First-principles data

Task: estimate the revPBE result for S11Ta2Tl4 [P-1] (remark: it relaxed far from the starting structure).
Answer: average volume per atom 34.1 Å³ per atom
In experiments on S11Ta2Tl4 (P-1), the volume is 25.74 Å³/atom (diffraction).

Q: What does revPBE+D3 give for hafnium indium carbide MAX phase?
A: The lattice parameter along the a axis is 3.291 Å and the unit-cell parameter c is 14.699 Å.
In experiments on it, a = 3.3, c = 14.73 Å (MAX phase).

Q: What does rVV10 give for Cu2Y [Imma]?
A: The lattice parameter along the a axis is 4.303 Å, the b-axis length is 6.882 Å and the unit-cell parameter c is 7.410 Å.
Experiment gives Cu2Y (Imma) a = 4.308, b = 6.891, c = 7.303 Å (diffraction, on the paper's own axes).

Task: estimate the GGA-PBE result for stannite-type copper zinc germanium selenide.
Answer: lattice parameter along the a axis 5.660 Å and unit-cell parameter c 11.308 Å
Measurements on it find a = 5.62, c = 11.06 Å (stannite).

Q: What does r2SCAN+rVV10 give for Fe2P-type dinickel phosphide?
A: The total magnetic moment per atom is 0.00 Bohr magnetons per atom.

Task: estimate the PBE+D3 result for BaCoF4 [Cmc2_1].
Answer: E_form -2.83 eV/atom

Task: estimate the vdW-DF3-opt2 result for cerium tritelluride (CeTe3) [Cmcm].
Answer: longitudinal sound speed cl 3.24 km s⁻¹, transverse sound velocity vt 1.81 km s⁻¹ and Debye temperature 185 K

Q: What does revPBE give for IrSn2 [Fm-3m]?
A: The E_form is -0.25 eV/atom.

Task: estimate the BLYP result for potassium hexafluoroyttrate (K3YF6) [P2_1/c].
Answer: maximum phonon frequency at Γ with the non-analytical term correction 440 cm-1

Task: estimate the SCAN result for hcp zinc [P6_3/mmc].
Answer: average volume per atom 14.2 Å³ per atom
Experiment gives it a volume of 15.21 Å³/atom (diffraction).

Q: What does r2SCAN+D3 give for bismuth tantalate (BiTaO4) [Pnna]?
A: The lattice parameter along the a axis is 5.639 Å, the b-axis length is 11.750 Å and the unit-cell parameter c is 4.963 Å.
As measured, BiTaO4 (Pnna) has a = 5.638, b = 11.773, c = 4.961 Å (diffraction, on the paper's own axes).

Q: What does GGA-PBEsol give for cubic scandia?
A: The calculated energy band gap is 3.86 eV.
As measured, Sc2O3 (Ia-3) has a band gap of 6.0 eV (cubic).

Task: estimate the SCAN result for rhombohedral Sb2Te3 [R-3m].
Answer: average volume per atom 33.9 Å³ per atom
In the lab, Sb2Te3 (R-3m) shows a volume of 31.97 Å³/atom (302 K, diffraction).

Q: What does vdW-DF2 give for Br5RbSn2 [I4/mcm]?
A: The average volume per atom is 36.1 Å³ per atom.

Q: What does revPBE give for hcp Tm [P63/mmc]?
A: The lattice parameter along the a axis is 3.597 Å and the unit-cell parameter c is 5.592 Å.
When Tm (P63/mmc) is measured, a = 3.537, c = 5.562 Å (hcp, 293 K).

Task: estimate the revPBE+D3 result for FeB-type LaSi [Pnma].
Answer: total magnetic moment per atom 0.00 Bohr magnetons per atom

Task: estimate the r2SCAN+rVV10 result for marcasite iron ditelluride [Pnnm].
Answer: calculated minimum direct energy gap 0.89 eV

Q: What does HSE06+D3 give for C15 Cr2Nb [Fd-3m]?
A: The average volume per atom is 13.0 Å³ per atom.
In experiments on it, the volume is 14.13 Å³/atom (diffraction).

Q: What does GGA-PBEsol give for O6RbTe2Y [Pnma]?
A: The calculated energy band gap is 2.95 eV.

Task: estimate the LDA result for kagome Fe3Sn2.
Answer: Fe spin moment 1.80 μ_B
In experiments on Fe3Sn2 (R-3m), the ordered moment is 2.1 μB (single crystal, for Fe, 5 K, saturation magnetization per Fe).

Task: estimate the r2SCAN+rVV10 result for YMnO3 [P63cm].
Answer: E_form -3.09 eV/atom

Q: What does PBE+D3 give for B2 NiAl [Pm-3m]?
A: The bulk modulus B0 is 174 GPa.
In experiments on it, the bulk modulus is 158 GPa.

Q: What does r²SCAN give for europium hexaboride (EuB6) [Pm-3m]?
A: The E_form is -0.56 eV/atom.

Q: What does r²SCAN give for rock salt strontium sulfide?
A: The average volume per atom is 27.6 Å³ per atom.
In the lab, it shows a volume of 27.27 Å³/atom (diffraction).

Task: estimate the revPBE result for C15 GdPt2.
Answer: Gd spin moment 6.95 μ_B

Task: estimate the an optimally tuned hybrid with spin-orbit coupling result for HgIn2S4 [Fd-3m] (on the r2SCAN structure).
Answer: calculated energy band gap 1.54 eV
Experiment gives it a band gap of 2.0 eV (spinel, 300 K, direct, optical).

Task: estimate the r2SCAN0 result for trirutile-type magnesium tantalate.
Answer: E_form -3.18 eV/atom

Q: What does GGA-PBEsol give for hexagonal magnesium diboride?
A: The bulk modulus B0 is 152 GPa.
Measurements on it find a bulk modulus of 151 GPa.

Task: estimate the r2SCAN+U, with HSE06's ε∞ result for BaCuO5Sm2 [Pnma].
Answer: total (electronic + ionic) dielectric constant 19.1
In experiments on BaCuO5Sm2 (Pnma), the static permittivity is 16.5 (at 9.9 GHz).

Q: What does r2SCAN0 give for Ag2KPS4 [I-42m]?
A: The lattice parameter along the a axis is 6.638 Å and the unit-cell parameter c is 8.245 Å.
Experiment gives Ag2KPS4 (I-42m) a = 6.647, c = 8.169 Å (diffraction).

Q: What does revPBE give for barium tetratitanate (BaTi4O9) [Pmmn]?
A: The lattice parameter along the a axis is 3.827 Å, the b-axis length is 14.775 Å and the unit-cell parameter c is 6.456 Å.
In experiments on it, a = 3.797, b = 14.532, c = 6.294 Å (X-ray powder diffraction, on the paper's own axes).

Q: What does HSE06+D3 give for Cu2S4SnTl2 [Ibam]?
A: The average volume per atom is 21.7 Å³ per atom.
When it is measured, the volume is 22.58 Å³/atom (175 K, diffraction).